Computed values

Calculations on Hg3In2Te6 in C2 with r2SCAN+rVV10 yield a crystal density of 6.95 g/cm³, an energy relative to the most stable decomposition products of 2 meV atom⁻¹ and a cohesive energy per atom of 2.35 eV/atom.

Calculations on trigonal Cs3Sb2Cl9 in P-3m1 with r2SCAN+rVV10 yield an atomic volume of 32.1 A^3/atom. As measured, Cs3Sb2Cl9 (P321) has a volume of 33.68 Å³/atom (diffraction).

With r2SCAN meta-GGA, we obtain for CaBi2Te4 in R-3m an atomic volume of 35.6 A^3/atom.

With DFT (PBEsol), we obtain for the (130) facet of V3GeN in Cmcm a surface energy of 1.63 J/m2.

Calculations on Ti2SnO6 in P42/mnm with r2SCAN meta-GGA yield a crystal density of 5.22 g/cm³, an energy relative to the most stable decomposition products of 39 meV atom⁻¹ and a cohesive energy per atom of 6.08 eV/atom.

Calculations on WCr2 in Fd-3m with r2SCAN meta-GGA yield a bulk modulus of 296 GPa.

With HSE06 hybrid DFT, we obtain for Pb3SiO5 in P21 an E_f of -1.69 eV/atom.

With r2SCAN+U, we obtain for Zn3CoFe8O16 in P-4m2 a magnetic moment of 0.00 μB/atom.

Calculations on L12 Pt3Sn in Pm-3m with the RPA on formation and cohesion (on r2SCAN's orbitals) yield a cohesive energy in the random-phase approximation of 5.47 eV/atom.

With r2SCAN+rVV10, we obtain for Y3MgZn4 in R-3m a modulus of rigidity of 37 GPa and a modulus of elasticity in tension of 94 GPa.

With r2SCAN meta-GGA, we obtain for the (001) facet of D0a NbPt3 a surface energy of 1.92 J/m2.

With r2SCAN, against HSE06's band edges, we obtain for a substitutional Pb impurity at the P site (Pb_{P}) in ε-VO(PO4) in Cc a donor ionisation energy (EC − ED) of 2.04 eV, an acceptor transition level relative to the valence band maximum of 1.27 eV and a trap depth of the deepest defect level, relative to the nearest band edge of 1.27 eV.

Calculations on Ge on S's site in Ag2ZnIn2S5 in Cm with the study of a defect (r2SCAN, against HSE06's band edges) yield a ΔHf of the defect at EF = E_VBM + Eg/2 in its most favorable growth limit of 1.84 eV.

With HSE06 hybrid DFT, we obtain for Sr5Ti2N6 in P-1 a calculated smallest direct band-gap energy Eg,dir of 2.73 eV and a calculated Eg^SOC of 2.41 eV.

Calculations on the (010) facet of HfNb2Mo in Immm with r2SCAN meta-GGA yield a work function Φ of 4.56 eV.

Calculations on V7(PO4)6 in P-1 with r2SCAN+U yield a modulus of rigidity of 63 GPa and a modulus of elasticity in tension of 163 GPa.

Calculations on the (001) facet of Ag2CdGeTe3Se in Cm with r2SCAN meta-GGA (remark: may be polar) yield a surface energy of 0.65 J/m2.

Calculations on Pd5Be4Zn in P4/mmm with r2SCAN meta-GGA yield a modulus of rigidity of 82 GPa and a modulus of elasticity in tension of 214 GPa.

With G0W0@r2SCAN, we obtain for HfZrO4 in P21/c a calculated G₀W₀ quasiparticle band gap of 5.92 eV.

With r2SCAN meta-GGA, we obtain for Pt2ZnIn2 in P-3m1 a bulk modulus of 134 GPa.

With r2SCAN meta-GGA, we obtain for Sc6Zr2N in C2/c an E_f of -0.44 eV/atom.

Calculations on Ti5ZnGa3 in P63/mcm with r2SCAN meta-GGA yield a crystal density of 6.01 g/cm³, an energy relative to the most stable decomposition products of 16 meV atom⁻¹, a cohesive energy per atom of 4.16 eV/atom and a DOS at EF of 0.66 per eV per atom.

With r2SCANh, we obtain for PbMg8Hg7Zn16S32 in P-42m an E_f of -0.97 eV/atom.

Calculations on rock-salt GaN in Fm-3m with r2SCAN meta-GGA yield a calculated band gap of 1.16 eV. Experimentally, GaN (P63mc) has a band gap of 3.36 eV (300 K, direct).